Mn₄AgAu (P4/mmm, No. 123) by DFT (r2SCAN) → atomic volume 15.7 Å³/atom
BPO₄ (Cc, No. 9) by hybrid DFT (HSE06) → atomic volume 10.9 Å³/atom; vs lab value: BPO4 (P3121): volume = 9.48 Å³/atom (diffraction)
LaIrPtAl₂ (I4mm, No. 107) by DFT (PBE) → atomic volume 19.6 Å³/atom
Bi₃O₃(OH)F₂ (Cm, No. 8), no spin by DFT (r2SCAN) → atomic volume 15.2 Å³/atom
Ni6H (P-31m) by DFT (r2SCAN) → atomic volume 9.3 Å³/atom
Nb₃Cu₂As₄ (R3m, No. 160) by DFT (r2SCAN) → atomic volume 16.8 Å³/atom
LiMnH₃ (Pm3̄m, No. 221) by DFT (r2SCAN) → atomic volume 8.2 Å³/atom
NiInO3 (Cmcm) by r2SCAN+U → atomic volume 11.2 Å³/atom
SrCu₂Sn₂ (C2/m, No. 12) by DFT (r2SCAN) → atomic volume 22.3 Å³/atom
SrZnSb2 (Pnma) by DFT (PBE) → atomic volume 28.5 Å³/atom; vs lab value: volume = 28.08 Å³/atom (diffraction)
AgS (C2/m, No. 12) by r2SCAN+D4 → atomic volume 20.9 Å³/atom
Ca₄Ni₂CuC₅ (C2/m, No. 12) by DFT (r2SCAN) → atomic volume 15.8 Å³/atom